Crystal; Space group; Case; Method; Remark; Result; observed
tetragonal Ag2Al3; I4/mmm, No. 139; -; rSCAN; -; electronic DOS in a window of about ±0.2 eV centered on the Fermi energy 0.228 states/eV per atom; -
rhombohedral MgGeH6; R-3, No. 148; -; rMS-RPBEl; -; computed minimum direct band gap 0.786 eV; -
monoclinic In6AlAs2Sb5; Cm, No. 8; -; DFT-r2SCAN; -; heat of formation -0.28 eV atom⁻¹; -
hexagonal CdZnSSe; P63mc, No. 186; -; DFT-r2SCAN; -; atomic volume 24.1 Å³ per atom; -
elpasolite Cs2AgBiBr6; -; -; HSE06@PBE; -; computed energy band gap 2.05 eV; band gap 2.19 eV (double perovskite, earlier high-pressure experiment)
orthorhombic V2FeNi5; Cmmm, No. 65; -; TM; -; magnetization M 0.23 Bohr magnetons per atom; -
orthorhombic Sr2SnS3; Immm, No. 71; -; DFT-HSE06; -; atomic volume 26.7 Å³ per atom; -
rhombohedral Mn2V3GaS8; R-3m, No. 166; -; HISS; not the ground state; atomic volume 19.2 Å³ per atom; -
hexagonal Ta6FeBi2; P-62m, No. 189; -; DFT-HSE06; -; electronic DOS in a window of about ±0.2 eV centered on the Fermi energy 0.476 states/eV per atom; -
trigonal SrCd5Bi4; P-3m1, No. 164; +1% uniaxial strain along [11-20]; SevenNet-0 (machine-learned potential); doubtful: the cells may differ in a second way, such as a distortion that only some of them made, so their differences needn't come from the stated change; "energy relative to the unstrained structure -0.385 meV atom⁻¹; uniaxial stress (+ tensile, − compressive) 0.121 GPa"; -
Pb2Zn5S7; R3m; -; DFT-PBEsol; -; frequency of the lowest Γ-point optical mode (negative values denote imaginary frequencies) -30.96 1/cm; -
tetragonal CsKCa2As2; P4mm, No. 99; -; DD-RSH-CAM; -; "onset of the high-absorption region (α ≥ 10/μm) 3.066 eV; reflectance R at λ = 589 nm 19.19 %; refractive index at a wavelength of 589 nm 2.559; optical extinction coefficient at a wavelength of 589 nm 0.000; refractive index at a wavelength of 193 nm 1.119; optical extinction coefficient at a wavelength of 193 nm 1.552"; -